Task: estimate the PET-MAD-S 1.6 (machine-learned potential) result for monoclinic Pd2Te2SeS (Pm).
Answer: VRH shear modulus G 23.84 GPa, E_VRH 62.05 GPa, polycrystalline Poisson's ratio ν (Hill average) 0.301, longitudinal sound velocity v_l (polycrystalline) 3.388 km s⁻¹, speed of sound (shear waves, polycrystal) 1.807 km s⁻¹ and Θ_D (elastic) 214.7 K

Task: estimate the GFN1-xTB (tight binding) result for tetragonal In5P3As2 (I-4m2) (-0.5% uniaxial strain along [100]).
Answer: E(ε) − E(0) 0.121 meV/atom and uniaxial stress (tension positive) -0.290 GPa

Task: estimate the MACE-MPA-0+D3(BJ) (machine-learned potential) result for monoclinic TiNbI8 (C2) (remark: without LO-TO splitting).
Answer: highest Γ-point phonon frequency 236 cm^-1

Task: estimate the DFT-PBEsol result for gray antimony (Sb).
Answer: lattice parameter along the a axis 4.327 angstrom, unit-cell parameter c 11.05 angstrom, calculated density 6.769 g/cc and nearest-neighbor distance averaged over all atoms 2.931 angstrom
In experiments on Sb (R-3m), a = 4.307, c = 11.273 Å (trigonal) and the density is 6.68 g/cm³ (α).

Q: What does DFT (r2SCAN) give for Ti6CN5 (C2/m)?
A: The density of states N(E) averaged over approximately E_F ± 0.4 eV is 0.348 states/eV per atom.

Q: What does DFT-PBEsol give for orthorhombic GeSi3 (Pmm2) (at 4 GPa) (remark: doubtful: the gap is so narrow that the bands may be inverted)?
A: The directionally averaged hole effective mass (harmonic mean) is 0.191 m₀.

Q: What does DFT (r2SCAN) give for rhombohedral Ti2CN (R-3m) (+6.75% shear strain between [0001] and [11-20])?
A: The density of states N(E) averaged over approximately E_F ± 0.2 eV is 0.315 states/eV per atom, the average electron speed at the Fermi level is 6.167 10⁵ m/s, the E(ε) − E(0) is 29.66 meV/atom and the shearing stress is 14.26 GPa.

Q: What does DFT-PBEsol give for orthorhombic TaZrV2Si4 (Pmm2)?
A: The density of states N(E) averaged over approximately E_F ± 0.2 eV is 0.690 states/eV per atom.

Task: estimate the PBE+D3(BJ) result for trigonal In3GaTe2S2 (P3m1).
Answer: CBM effective mass 0.09 m₀

Task: estimate the DFT-PBEsol result for In2TeS (Ima2) (+2.4% biaxial strain in the (001) plane, other dimensions held).
Answer: E(ε) − E(0) 5.879 meV/atom and average in-plane stress (σ_xx + σ_yy)/2 (tensile > 0) 1.374 GPa

Q: What does PET-OMat-S (machine-learned potential) give for tetragonal Hf4NbN5 (I4/mmm)?
A: The lowest zone-center optical phonon frequency (negative if imaginary) is 74.47 cm^-1.

Task: estimate the TPSS result for Cd2HgZnS4 (P3m1) (+1.6% biaxial strain in the (0001) plane).
Answer: CBM effective mass 0.11 m₀

Q: What does PET-MAD-S 1.6+D3(BJ) (machine-learned potential) give for rhombohedral CdAl2GeO6 (R3)?
A: The average volume per atom is 9.6 Å³/atom.

Q: What does DFT-PBEsol give for cubic MoWCo4 (F-43m)?
A: The total magnetic moment per atom is 0.26 Bohr magnetons per atom.

Task: estimate the hybrid DFT (HSE06) result for orthorhombic LaOH (Fddd) (at 12 GPa).
Answer: calculated bandgap energy 3.02 eV

Task: estimate the DFT (r2SCAN) result for Al3P2As (Imm2).
Answer: calculated bandgap energy 1.82 eV

Task: estimate the DFT-PBE result for high-temperature clinoenstatite (MgSiO3) (C2/c) (-0.75% biaxial strain in the (001) plane) (remark: doubtful).
Answer: directionally averaged hole effective mass (harmonic mean) 3.583 m₀

Task: estimate the rev-vdW-DF2 result for 2H graphite (carbon) (-2.4% biaxial strain in the (0001) plane).
Answer: E(ε) − E(0) 42.00 meV/atom and average in-plane stress (σ_xx + σ_yy)/2 (tensile > 0) -33.80 GPa

Q: What does DFT-PBE give for monoclinic GeSi2 (C2/m) (-1.5% uniaxial strain along [100])?
A: The lattice parameter along the a axis is 14.40 angstrom, the lattice parameter b is 3.929 angstrom, the unit-cell parameter c is 9.417 angstrom, the calculated density is 3.342 g/cc, the nearest-neighbor distance averaged over all atoms is 2.381 angstrom and the minimum first-shell distance around Si is 2.358 angstrom.

Task: estimate the DFT (LDA) result for a sheet of PbSnI6 (+2.4% biaxial strain in its plane).
Answer: ionization potential 6.46 eV

Task: estimate the DFT-PBE result for trigonal PbSi2C2Sn (P3m1).
Answer: density of states N(E) averaged over approximately E_F ± 0.4 eV 0.239 states/eV per atom

Q: What does DFT-PBE give for hexagonal Fe6GaBi (P-6m2) (spins ferromagnetic)?
A: The lattice parameter along the a axis is 5.444 angstrom, the unit-cell parameter c is 4.290 angstrom, the calculated density is 9.255 g/cc and the nearest-neighbor distance averaged over all atoms is 2.544 angstrom.

Q: What does DFT (r2SCAN) give for half-Heusler ErNiSb (F-43m) (-2.25% biaxial strain in the (001) plane, other dimensions held)?
A: The average electron speed at the Fermi level is 0.182 10⁵ m/s, the spin polarisation near the Fermi level is -99.03 % and the maximum spin magnetic moment on a single atom is 2.895 Bohr magnetons.

Q: What does hybrid DFT (HSE06) give for β-HgS (F-43m)?
A: The calculated bandgap energy is 0.38 eV.
In experiments on HgS (F-43m), the optical gap is 0.54 eV (film, absorption edge from transmission and reflection).